First-principles data

Tl2HSI (No. 99) by DFT (PBEsol) (remark: doubtful) => average electronic part of the relative permittivity 7.279, polarization-averaged long-wavelength refractive index 2.698
BaNa2SiSe4 (No. 121) by BLYP => average electronic part of the relative permittivity 4.788, polarization-averaged long-wavelength refractive index 2.188, birefringence (ne − no) 0.054
ordered Zn0.4Cd0.6Te (No. 119) by DFT (r2SCAN) (remark: doubtful: two programs disagree under PBEsol) => average electronic part of the relative permittivity 7.703, polarization-averaged long-wavelength refractive index 2.775
Sc2SiGeO7 (No. 8), -0.75% biaxial strain in the (001) plane by AK13 => average electronic part of the relative permittivity 3.365, polarization-averaged long-wavelength refractive index 1.835
AlGe3C3N (No. 6) by DFT (PBEsol) => average electronic part of the relative permittivity 7.239, polarization-averaged long-wavelength refractive index 2.691
BAl2N3 (Cc), -2% biaxial strain in the (100) plane by r2SCAN+D4 => average electronic part of the relative permittivity 4.452, polarization-averaged long-wavelength refractive index 2.110
MgCs2ICl3 (No. 71) by DFT (PBEsol) => average electronic part of the relative permittivity 2.925, polarization-averaged long-wavelength refractive index 1.710
VNa3O8 (No. 121) by r2SCAN+D3(BJ) => average electronic part of the relative permittivity 3.056, polarization-averaged long-wavelength refractive index 1.748
HgCaCl2 (No. 166), +3.38% shear strain between [0001] and [11-20] by DFT-LDA => average electronic part of the relative permittivity 3.265, polarization-averaged long-wavelength refractive index 1.807
CuAg2C3N3S3 (Cm), +3.6% biaxial strain in the (001) plane by r2SCAN+D3(BJ)-ATM => average electronic part of the relative permittivity 3.585, polarization-averaged long-wavelength refractive index 1.893
TaSrNO2 (No. 99) by DFT (PBEsol) (remark: doubtful) => average electronic part of the relative permittivity 5.947, polarization-averaged long-wavelength refractive index 2.439
BiAg2NaBr3Cl3 (No. 1) by DFT (r2SCAN) => average electronic part of the relative permittivity 3.951, polarization-averaged long-wavelength refractive index 1.988
CaBaSiS4 (No. 11) by DFT (r2SCAN) => average electronic part of the relative permittivity 4.489, polarization-averaged long-wavelength refractive index 2.119
AgLaCaTe3 (No. 11) by DFT (PBEsol) (remark: doubtful) => average electronic part of the relative permittivity 10.05, lattice thermal conductivity (κxx + κyy + κzz)/3 at room temperature 1.412 W m-1 K-1, isotropic average of the lattice thermal conductivity tensor at room temperature in the absence of isotopic disorder 1.423 W m-1 K-1, polarization-averaged long-wavelength refractive index 3.170
AgCl (No. 136) by AM05 (remark: doubtful) => average electronic part of the relative permittivity 3.856, polarization-averaged long-wavelength refractive index 1.964; vs measured: AgCl (Fm-3m): electronic permittivity = 4.04 (square of refractive index), refractive index = 2.071 (at 589.3 nm)
LaCN2F (No. 63) by DFT (r2SCAN) => average electronic part of the relative permittivity 4.036, polarization-averaged long-wavelength refractive index 2.009
LiY5S8 (No. 82) by DFT (PBEsol) => average electronic part of the relative permittivity 8.495, polarization-averaged long-wavelength refractive index 2.915, birefringence (ne − no) 0.027
ZrBaSb2O8 (No. 164) by HLE16 => average electronic part of the relative permittivity 3.138, polarization-averaged long-wavelength refractive index 1.772, birefringence (ne − no) -0.040
BaTaNO2 (P4mm) by DFT (PBEsol) (remark: doubtful) => average electronic part of the relative permittivity 6.502, lattice thermal conductivity (κxx + κyy + κzz)/3 at room temperature 11.61 W m-1 K-1, basal-plane (⊥ c) lattice thermal conductivity at room temperature 13.24 W m-1 K-1, c-axis component of the lattice thermal conductivity tensor at room temperature 8.356 W m-1 K-1, isotropic average of the lattice thermal conductivity tensor at room temperature in the absence of isotopic disorder 11.66 W m-1 K-1, polarization-averaged long-wavelength refractive index 2.550
ordered NaIn0.5Ga0.5H2 (No. 38) by SOGGA11 (remark: doubtful: the k-mesh, or the interpolation on it, may be too coarse) => average electronic part of the relative permittivity 7.844
BeCN2 (I-42d) by DFT (r2SCAN) => average electronic part of the relative permittivity 3.510, polarization-averaged long-wavelength refractive index 1.873, birefringence (ne − no) 0.489
TaLuO4 (No. 88) by N12 => average electronic part of the relative permittivity 4.488, polarization-averaged long-wavelength refractive index 2.118, birefringence (ne − no) -0.059; vs measured: TaLuO4 (M'-type fergusonite, P2/a, P2/c): electronic permittivity = 4.18 (ceramic, 300 K, infrared reflectivity fit)
MgZnSi2P4 (I-4) by DFT (PBEsol) (remark: doubtful) => average electronic part of the relative permittivity 9.873, lattice thermal conductivity (κxx + κyy + κzz)/3 at room temperature 16.54 W m-1 K-1, basal-plane (⊥ c) lattice thermal conductivity at room temperature 16.63 W m-1 K-1, c-axis component of the lattice thermal conductivity tensor at room temperature 16.34 W m-1 K-1, isotropic average of the lattice thermal conductivity tensor at room temperature in the absence of isotopic disorder 17.02 W m-1 K-1, polarization-averaged long-wavelength refractive index 3.142
Cs4H4S2TeSe (No. 8) by DFT (PBEsol) => average electronic part of the relative permittivity 3.155, polarization-averaged long-wavelength refractive index 1.776
CdCN2 (No. 122), on the lattice of ZnCN2 by DFT (PBEsol) (remark: doubtful: a control may not isolate what it is meant to, or may not be quite as described) => average electronic part of the relative permittivity 4.311
GaIrHfMg (No. 216) by DFT (PBEsol) (remark: doubtful) => average electronic part of the relative permittivity 18.85, polarization-averaged long-wavelength refractive index 4.342
KBrF (I4/mmm) by DFT (r2SCAN) => average electronic part of the relative permittivity 2.684, polarization-averaged long-wavelength refractive index 1.638, birefringence (ne − no) 0.409
MgCdTeS (Cm) by DFT (PBEsol) (remark: doubtful) => average electronic part of the relative permittivity 6.264, polarization-averaged long-wavelength refractive index 2.503
TiZn6O8 (No. 225), -0.75% uniaxial strain along [111] by r2SCAN+D3(BJ)-ATM => average electronic part of the relative permittivity 4.701, polarization-averaged long-wavelength refractive index 2.168, birefringence (ne − no) -0.008
ordered Mg0.5Cd0.25Zn0.25Se0.25S0.75 (No. 8) by DFT (r2SCAN) => average electronic part of the relative permittivity 4.714, polarization-averaged long-wavelength refractive index 2.171
ordered LiGaSe1.5S0.5 (No. 5) by DFT (PBEsol) => average electronic part of the relative permittivity 5.779, polarization-averaged long-wavelength refractive index 2.404
Sn3Mg2O8 (No. 12) by DFT (r2SCAN) => average electronic part of the relative permittivity 3.433, polarization-averaged long-wavelength refractive index 1.853